First-principles data

When tetragonal zirconia ((001) plane strained biaxially by +3%, remaining dimensions unchanged) is calculated with AM05, the computed E$_{gap}$ is 3.5 eV. When unstrained ZrO2 (tetragonal, P42/nmc) is measured, the band gap is 5.8 eV.

We ran DFT-r2SCAN on Cu (Fm-3m) and found that its atomic volume is 12 Å^3/atom. When it is measured, the volume is 11.60 Å³/atom (diffraction).

We ran DFT-PBE on Sm$_{2}$Cr$_{7}$C$_{3}$ (#65) and found that its a-axis length is 5.380 angstrom, its cell length b is 8.869 angstrom and its lattice parameter c is 12.74 angstrom.

We ran DFT (LDA) on Si$_{2}$CO$_{6}$ (#5) and found that its d$_{min}$(Si–first shell) is 1.604 angstrom and its first-shell Si bond distance (max.) is 1.639 angstrom.

When Na$_{2}$LiAsO$_{4}$ (#187) is calculated with DFT-PBE, the heat of formation is -1.3 eV atom⁻¹.

We ran DFT-PBEsol on Lu$_{3}$ZrSe$_{4}$ (#221) and found that its heat of formation is -1.5 eV atom⁻¹.

When LaYAl$_{2}$O$_{6}$ (#155) is calculated with DFT-PBEsol, the lowest optical-branch frequency at the BZ center (negative for an imaginary mode) is -87.80 cm-1, the average ε$_{∞}$ is 4.498, the mean long-wavelength refractive index is 2.121 and the double refraction (n$_{e}$ − n$_{o}$) is -0.038.

When NbMo$_{3}$S$_{8}$ (#44) (under biaxial strain of +0.5% in the (001) plane) is calculated with PBE+D3(BJ), the first-shell Nb bond distance (max.) is 2.443 angstrom and the relative change in the (001) interplanar spacing is -0.139 %.

We ran DFT-PBEsol on Ta$_{5}$VN$_{6}$ (#174) and found that its atomic volume is 11 Å^3/atom.

When sodium cobalt oxide (#59) is calculated with DFT-PBE, the calculated density is 4.427 g/cm^3, the avg. NN distance r$_{NN}$ is 1.996 angstrom, the a-axis length is 2.846 angstrom, the cell length b is 4.819 angstrom, the lattice parameter c is 6.231 angstrom and the minimum Co–neighbor distance d$_{min}$ is 1.883 angstrom.

We ran DFT (LDA) on Ni$_{2}$NH (#115) and found that its average Fermi velocity is 1.837 10⁵ m/s.

We ran DFT-PBE on thallium gallium telluride (#123) (remark: doubtful: it includes the strain energy of another functional's geometry) and found that its heat of formation is 0.0 eV atom⁻¹.

When sodium lanthanum sulfide (#166) (under 4.5 GPa) is calculated with DFT-PBEsol, the a-axis length is 4.114 angstrom, the lattice parameter c is 18.49 angstrom, the calculated density is 4.155 g/cm^3, the avg. NN distance r$_{NN}$ is 2.826 angstrom and the avg. NN distance at the La site (6 neighbors) is 2.821 angstrom.

We ran DFT-PBE on ordered Hg$_{0.5}$Mg$_{0.5}$Te (#186) and found that its calculated density is 5.593 g/cm^3, its avg. NN distance r$_{NN}$ is 2.837 angstrom, its a-axis length is 4.669 angstrom, its lattice parameter c is 15.10 angstrom and its avg. NN distance at the Mg site (4 neighbors) is 2.826 angstrom.

When Hf$_{2}$Ta (#156) is calculated with DFT-PBEsol, the density of states within about 0.4 eV of the Fermi energy is 1.280 states/eV per atom.

We ran DFT-PBE on CsAlHf2S5O (Amm2) and found that its calculated density is 4.857 g/cm^3, its avg. NN distance r$_{NN}$ is 2.321 angstrom, its a-axis length is 4.970 angstrom, its cell length b is 9.274 angstrom, its lattice parameter c is 10.28 angstrom and its avg. NN distance at the Cs site (10 neighbors) is 3.465 angstrom.

When ordered GeS$_{0.5}$Te$_{0.5}$ (#166) is calculated with DFT (LDA), the second-order elastic constant C$_{44}$ is 71.70 GPa, the Poisson's ratio (Hill) is 0.194, the longitudinal acoustic velocity (polycrystalline average) is 4.786 km/s, the polycrystalline shear wave velocity is 2.948 km/s and the θ$_{D}$^el is 346.6 K.

We ran PBE+U on BaCdCr$_{4}$O$_{8}$ (#44) and found that its net magnetic moment μ is 0.9 μB/atom.

We ran DFT-PBEsol on HfVN$_{2}$ (#123) (opposite spins on successive (110) layers) and found that its calculated density is 10.49 g/cm^3 and its avg. NN distance r$_{NN}$ is 2.164 angstrom.

We ran DFT-HSE06 on rutile germanium dioxide and found that its computed E$_{g}$ (direct) is 3.067 eV. Experiment gives GeO2 (P42/mnm) a band gap of 4.68 eV (rutile).

When Sn$_{2}$GeSeTe$_{2}$ (#156) (shear strain of +1.5% between the [1$\bar{1}$00] and [0001] directions) is calculated with MACE-MPA-0 (machine-learned potential), the ΔE vs. the undeformed cell is 0.294 meV/atom and the shear stress component is 0.215 GPa.

When ordered Hf$_{0.75}$Ti$_{0.25}$N (#11) is calculated with DFT-r2SCAN, the density of states within about 0.4 eV of the Fermi energy is 0.325 states/eV per atom.

We ran PBE+D3(BJ) on TiSSe (#164) (same cell size and shape as HfSSe) and found that its Voigt–Reuss–Hill shear modulus is 17.02 GPa, its aggregate Young's modulus Y (VRH) is 35.80 GPa, its second-order elastic constant C$_{11}$ is 81.32 GPa, its second-order elastic constant C$_{12}$ is 6.53 GPa, its second-order elastic constant C$_{13}$ is -2.30 GPa and its second-order elastic constant C$_{33}$ is 9.42 GPa.

We ran rev-vdW-DF2 on Ge2SbGaTe5 (P3m1) (at 2 GPa) and found that its atomic volume is 27 Å^3/atom.

When half-Heusler TiPtGe (#216) (under biaxial strain of +0.8% in the (001) plane) is calculated with GLLB-SC (remark: doubtful), the electron effective mass m* is 0.55 m₀.

When BiSbSe$_{2}$Te (#160) is calculated with DFT (LDA), the lowest optical-branch frequency at the BZ center (negative for an imaginary mode) is 52.34 cm-1.

When Ba$_{3}$HfZr$_{2}$O$_{9}$ (#65) (under biaxial strain of -0.5% in the (001) plane) is calculated with PET-OMAD-S (machine-learned potential), the ΔE vs. the undeformed cell is 0.816 meV/atom and the mean in-plane normal stress in the tension-positive convention is -1.808 GPa.

We ran CHGNet 0.3.0 (machine-learned potential) on terbium dihydride (#225) ((111) plane strained biaxially by -2.25%, remaining dimensions unchanged) (remark: not the ground state) and found that its ΔE vs. the undeformed cell is 9.710 meV/atom and its mean in-plane normal stress in the tension-positive convention is -6.675 GPa.

When PtCuAl$_{2}$ (#10) is calculated with MACE-MPA-0 (machine-learned potential), the atomic volume is 14 Å^3/atom.

We ran DFT-PBEsol on FeCoB (Fmmm) (+3% shear strain between [010] and [100]) and found that its density of states within about 0.2 eV of the Fermi energy is 0.833 states/eV per atom, its near-E$_{F}$ spin polarization is -20.33 %, its maximum spin magnetic moment on a single atom is 1.765 μB, its ΔE vs. the undeformed cell is 3.654 meV/atom and its shear stress component is 4.543 GPa.

When NiCr$_{2}$S$_{2}$O$_{10}$ (#2) is calculated with PBE+U, the heat of formation is -1.5 eV atom⁻¹.

When MgPt (#221) is calculated with DFT-r2SCAN, the computed E$_{gap}$ is 0.0 eV.